Computed values

Q: What does DFT (PBEsol) give for WC [R3m, rhombohedral]?
A: The near-Fermi-level density of states (DOS, window half-width ≈ 0.2 eV) is 0.421 states/eV per atom and the average Fermi velocity is 4.493 10⁵ m/s.

Q: What does DFT (PBEsol) give for NaLaZr2O6 [Imm2, orthorhombic] ((001) in-plane biaxial strain of +3.6%)?
A: The strain energy is 24.95 meV per atom and the mean biaxial stress (tension positive) is 7.902 GPa.

Task: estimate the PBE+D3(BJ) result for chalcopyrite CuGaS2.
Answer: V/N 18.4 Å3/atom
Experimentally, it has a volume of 18.72 Å³/atom (diffraction).

Q: What does GFN1-xTB (tight binding) give for GeSi4C7 [P-6] (remark: doubtful: it relaxed to a cell whose proportions differ from the given one's by over 8%)?
A: The lowest zone-centre optic mode frequency (negative when imaginary) is -113.8 cm^-1.

Q: What does PBE+D3(BJ) give for Mo4Se5Te3 [P3m1, trigonal]?
A: The unit-cell edge length a is 3.353 angstrom, the c-axis length is 26.09 angstrom, the density is 7.591 g/cc, the average distance from each atom to its closest neighbor is 2.576 angstrom, the shortest Te–neighbor distance in the first coordination shell is 2.701 angstrom and the distance from Te to its farthest first-shell neighbor is 2.702 angstrom.

Task: estimate the r2SCAN+D3(BJ)-ATM result for HfTiO4 [Pmc21, orthorhombic].
Answer: mean high-frequency relative permittivity 3.438 and long-wavelength index of refraction (isotropic average) 1.854
As measured, HfTiO4 (orthorhombic, Pbcn) has a refractive index of 2.2 (film, at 550 nm, annealed, XPS Hf:Ti 0.38:0.62).

Task: estimate the DFT-LDA result for MoSeTe [P63mc, hexagonal] (remark: doubtful: it includes the strain energy of another functional's geometry).
Answer: ΔE relative to the P-6m2 ordered structure (0% unlike pairs) -8.347 meV per atom

Q: What does DFT (PBEsol) give for Ge3Si11 [Imm2, orthorhombic] (under 3 GPa pressure)?
A: The theoretical direct gap Eg,dir is 0.309 eV.